DFT results

Ga2SiTe [I-42d]
functional: HSE06 with spin-orbit coupling where it matters, at 300 K
conduction-band DOS effective mass from HSE06: 0.92 mₑ

Sc3SeS2 [Immm]
functional: DFT (PBEsol)
atomic volume: 17.9 Å3/atom

Y3ZnN [Pnma], (001) face
functional: r2SCAN meta-GGA
work function φ: 2.55 eV

Li4Ni3Ti5O16 [Cm]
functional: r2SCAN+U
d33,max: 9.7 pC/N
e33,max: 1.95 C/m²
largest thin-film transverse piezoelectric coefficient e31,f: 0.88 C/m²
hydrostatic piezoelectric strain constant: 6.3 pC/N
maximum shear-mode piezoelectric charge coefficient: 15.2 pC/N

Si2Se [P21212], temperature: 300
functional: r2SCAN+rVV10
maximum directional lattice thermal conductivity at 300 K from the Boltzmann transport equation with r2SCAN: 21.71 W m-1 K-1
average LTC at 300 K excluding isotope scattering, from r2SCAN Boltzmann transport calculations: 12.79 W m-1 K-1
Γ_4ph/Γ_total of heat-carrying phonons at 300 K (r2SCAN, BTE): 9.6 %
cutoff MFP giving half of the total lattice thermal conductivity at 300 K by the BTE with the r2SCAN meta-GGA: 26.6 nm
r2SCAN phonon thermal conductivity in the a direction at 300 K from Boltzmann transport theory: 12.36 W m-1 K-1
lattice contribution to the thermal conductivity along b at 300 K (Boltzmann transport, r2SCAN meta-GGA): 21.71 W m-1 K-1

LiBeP [P4/nmm]
functional: r2SCAN meta-GGA
density ρ: 1.99 g/cc
energy relative to competing phases: -128 meV/atom
E_coh: 3.59 eV per atom
observed: density = 1.98 g/cm³ (anti-PbFCl type)

BaLa2PtO5 [P4/mbm]
functional: r2SCAN meta-GGA
net spin moment: 0.00 μB per atom

rock-salt RaSe
functional: time-dependent r2SCAN
TDDFT principal electron energy-loss peak position: 22.6 eV

Cl [Cmce]
functional: HSE06 hybrid DFT
atomic volume: 36.5 Å3/atom
observed: Cl (P42/ncm): volume = 28.03 Å³/atom (diffraction)

InSbTe3 [R3m]
functional: r2SCAN+rVV10
atomic volume: 35.1 Å3/atom

NaScCl4 [Pbcn]
functional: HSE06 hybrid DFT
calculated band gap Eg: 5.34 eV

TlSbO3 [R-3]
functional: r2SCAN+rVV10
r2SCAN phonon thermal conductivity in the a direction at 300 K from Boltzmann transport theory: 4.73 W m-1 K-1
lattice contribution to the thermal conductivity along b at 300 K (Boltzmann transport, r2SCAN meta-GGA): 4.73 W m-1 K-1
c-axis κ_lat at 300 K from first-principles Boltzmann transport (r²SCAN): 0.76 W m-1 K-1
cutoff MFP giving half of the total lattice thermal conductivity at 300 K by the BTE with the r2SCAN meta-GGA: 8.6 nm
average LTC at 300 K excluding isotope scattering, from r2SCAN Boltzmann transport calculations: 3.42 W m-1 K-1
Γ_4ph/Γ_total of heat-carrying phonons at 300 K (r2SCAN, BTE): 9.1 %

PtGe2 [Pnnm]
functional: r2SCAN meta-GGA
min. plasma freq. over all directions: 3.87 eV
maximum plasma frequency over all directions: 4.96 eV
ħω_p,a: 3.93 eV
plasma energy along the b direction: 4.96 eV
plasma energy along the c direction: 3.87 eV
root mean square Fermi velocity: 6.07 10⁵ m/s

NaCl-type LaTe
functional: r2SCAN meta-GGA
frequency of the lowest-lying optic mode at the zone centre: 148 cm-1
highest zone-centre vibrational wavenumber excluding the longitudinal-optical (LO) shift: 148 cm-1

rhodonite (MnSiO3) [P-1]
functional: r2SCAN+U
remark: without LO-TO splitting
ω_max(Γ): 1130 cm-1

BaIr2B2 [I4/mmm]
functional: r2SCAN meta-GGA
ΔEf: -0.60 eV per atom

Sr6Nb2O11 [P1]
functional: r2SCAN+rVV10
bulk modulus B: 102 GPa

BaAlO(BO3) [Cccm]
functional: HSE06 hybrid DFT
phonon thermal conductivity along a at 300 K from the BTE with HSE06 force constants: 2.40 W m-1 K-1
HSE06-BTE κl ∥ b at 300 K: 1.34 W m-1 K-1
lattice thermal conductivity along the c axis at 300 K (BTE, HSE06): 3.77 W m-1 K-1
phonon mean-free-path at a normalised accumulated thermal conductivity of 0.5 at 300 K (Peierls–Boltzmann equation, HSE06): 13.1 nm
average isotopically pure lattice thermal conductivity at 300 K (BTE, HSE06): 2.52 W m-1 K-1
proportion of heat-carrying phonon scattering due to 4-phonon interactions at 300 K (Peierls-Boltzmann equation, HSE06 hybrid functional): 18.1 %

ε-Ti2N
functional: r2SCAN meta-GGA
room-temperature resistivity: 22.9 μΩ·cm

Dy4Ni3Ir [Pmm2]
functional: phonons alone in r2SCAN, at 300 K
electron mean free path λ at 300 K (r2SCAN): 4.6 nm

BaMg3GeN4 [Cm], (001) surface
functional: r2SCAN meta-GGA
remark: may be polar
surface energy per unit area: 1.18 J/m^2

Hf3Pd4Si4 [Immm]
functional: Ziman's formula (on r2SCAN's electron-phonon coupling, with PBEsol's spin-orbit correction)
phonon-limited temperature coefficient of resistivity α (300 K): 0.369 % per K

La2Pd6H [Fm-3m]
functional: r2SCAN meta-GGA
net spin moment: 0.00 μB per atom

ilmenite-type MnGeO3 [R-3]
functional: r2SCAN+U
site magnetic moment (max.): 4.16 Bohr magnetons
Js: 0.00 T
energy gain of the FM state over the most stable alternative spin configuration: -41 meV per magnetic atom
observed: ordered moment = 4.6 μB (for Mn, 4.2 K, time-of-flight neutron powder diffraction)